First-principles data

LiNaCl$_2$ (#166) was studied in r²SCAN+rVV10, where its ΔE$_f$ equals -2.12 eV per atom.

LiMoN2H3 (P-6m2) was studied in vdW-DF3-opt2, where its ΔE$_f$ equals -0.49 eV per atom.

TcSc$_2$Li (#225) was studied in r2SCAN, where its ΔE$_f$ equals -0.08 eV per atom.

CaIn2SnO6 (R3) was studied in HSE06, where its ΔE$_f$ equals -1.94 eV per atom.

Within r²SCAN+rVV10, AlInF$_4$ (#15) is found to have a ΔE$_f$ of -3.21 eV per atom.

Within r2SCAN, BeLi$_2$Si (#194) is found to have a ΔE$_f$ of -0.22 eV per atom.

SrIBrF (#12) was studied in r2SCAN, where its ΔE$_f$ equals -2.50 eV per atom.

Within r2SCAN, SnIn$_3$ (#123) is found to have a ΔE$_f$ of 0.06 eV per atom.

Within vdW-DF3-opt2, AuK$_2$As (#63) is found to have a ΔE$_f$ of -0.55 eV per atom.

Within r²SCAN+rVV10, LaAgCdAs2 (P3m1) is found to have a ΔE$_f$ of -0.83 eV per atom.

PaLa$_2$KO$_6$ (#194) was studied in r2SCAN, where its ΔE$_f$ equals -3.52 eV per atom.

Sb8O11 (Imm2) was studied in r2SCAN, where its ΔE$_f$ equals -1.32 eV per atom.

Within r²SCAN+rVV10, rock-salt ZnTe (Fm-3m) is found to have a ΔE$_f$ of -0.23 eV per atom. Experiment gives ZnTe (zincblende, F-43m) a formation enthalpy of -120.5 kJ/mol (298 K).

W$_3$Zn$_2$O$_8$ (#186) was studied in r2SCAN, where its ΔE$_f$ equals -1.98 eV per atom.

Within r2SCAN, PdLiH (#123) is found to have a ΔE$_f$ of -0.40 eV per atom.

Within r2SCAN, D022 tantalum trialuminide is found to have a ΔE$_f$ of -0.37 eV per atom. In the lab, it shows a formation enthalpy of -26.1 kcal/mol (298 K).

NaBePdBr5 (Pm) was studied in r²SCAN+rVV10, where its ΔE$_f$ equals -0.97 eV per atom.

K$_2$W$_4$O$_{13}$ (potassium tetratungstate) (#168) was studied in r2SCAN, where its ΔE$_f$ equals -2.37 eV per atom.

CsCl-type strontium oxide was studied in HSE06, where its ΔE$_f$ equals -2.35 eV per atom. When SrO (Fm-3m) is measured, the formation enthalpy is -592 kJ/mol (298 K, Kubaschewski thermochemical tables).

Within r²SCAN+rVV10, ThK$_2$Cs$_3$P$_3$ (#12) is found to have a ΔE$_f$ of -0.71 eV per atom.

Within r2SCAN, AlTi$_2$B$_2$ (#194) is found to have a ΔE$_f$ of -0.83 eV per atom.

Within r²SCAN+rVV10, ZnCaH$_4$ (#121) is found to have a ΔE$_f$ of -0.35 eV per atom.

Within r2SCAN, Na$_3$YF$_6$ (sodium hexafluoroyttrate) (#2) is found to have a ΔE$_f$ of -3.56 eV per atom.

SnZnSrSe$_4$ (#23) was studied in r2SCAN, where its ΔE$_f$ equals -1.08 eV per atom.

Within r2SCAN, Ga$_7$Co$_4$Y$_3$ (#71) is found to have a ΔE$_f$ of -0.45 eV per atom.

Within r2SCAN, half-Heusler CdLiSb is found to have a ΔE$_f$ of -0.48 eV per atom.

Be$_6$Rh (#187) was studied in r2SCAN, where its ΔE$_f$ equals -0.29 eV per atom.

Within r2SCAN, Y2PdAl (Fm-3m) is found to have a ΔE$_f$ of -0.61 eV per atom.

CdCl$_2$·H$_2$O (#62) was studied in r²SCAN+rVV10, where its ΔE$_f$ equals -1.23 eV per atom. In the lab, it shows a formation enthalpy of -688.4 kJ/mol for CdCl2(H2O) (298 K).

Within vdW-DF3-opt2, ThTeSeI$_2$ (#12) is found to have a ΔE$_f$ of -1.07 eV per atom.

Within r²SCAN+rVV10, Si$_6$B$_2$As$_4$O$_{21}$ (#143) is found to have a ΔE$_f$ of -2.40 eV per atom.

Ac2O2Te (I4/mmm) was studied in r2SCAN, where its ΔE$_f$ equals -3.28 eV per atom.